DFT results

With HSE06, we obtain for wurtzstannite CdCu$_2$GeS$_4$ a lattice constant a of 7.735 Å, a lattice constant b of 6.578 Å, a lattice constant c of 6.316 Å, a density of 4.551 g/cm³, a mean distance to the nearest neighbour of 2.290 Å and a shortest distance from S to its first shell of neighbours of 2.228 Å. When it is measured, a = 7.702, b = 6.549, c = 6.293 Å (orthorhombic wurtzite-like, diffraction, on the paper's own axes) and the density is 4.6 g/cm³ (orthorhombic, from X-ray cell).
Calculations on Pb$_5$CoGd (No. 123) ((001)-plane biaxial strain: +1%) with HSE06 yield a density of states within about 0.2 eV of the Fermi level of 0.475 states/eV per atom, a spin polarisation near the Fermi level of -10.01 %, a largest spin moment on one atom of 7.203 μB, an energy relative to the unstrained cell of 1.215 meV/atom and a mean in-plane stress, positive in tension of 0.451 GPa.
With GGA-PBEsol, we obtain for FePd3Ni4 (I4/mmm) a shear modulus (Hill average) of 91.67 GPa, a Young's modulus (Hill average) of 240.4 GPa, an elastic constant C11 of 295.5 GPa, an elastic constant C12 of 169.2 GPa, an elastic constant C13 of 175.7 GPa and an elastic constant C33 of 278.0 GPa.
With optB86b-vdW, we obtain for C$_3$I$_3$N$_3$ (No. 167) (at 3 GPa) a calculated smallest direct gap of 2.176 eV.
With r²SCAN, we obtain for Cu$_3$NiPd (No. 15) a mean distance from the Ni site to its 12 nearest neighbours of 2.566 Å.
With N12, we obtain for orthorhombic tridymite (SiO$_2$) (No. 20) (under +5.4% shear between [001] and [100]) (remark: doubtful) a hole mass (harmonic mean over directions) of 1.983 m_e.
With r2SCAN+D3(BJ), we obtain for C$_{14}$H$_{24}$Ge$_2$ (No. 12) a calculated smallest direct gap of 4.916 eV.
Calculations on Mn4RhPt (F-43m) with PET-OMat-S (machine-learned potential) (remark: not the ground state) yield a lowest optical phonon at the zone centre (negative if imaginary) of 113.4 cm⁻¹.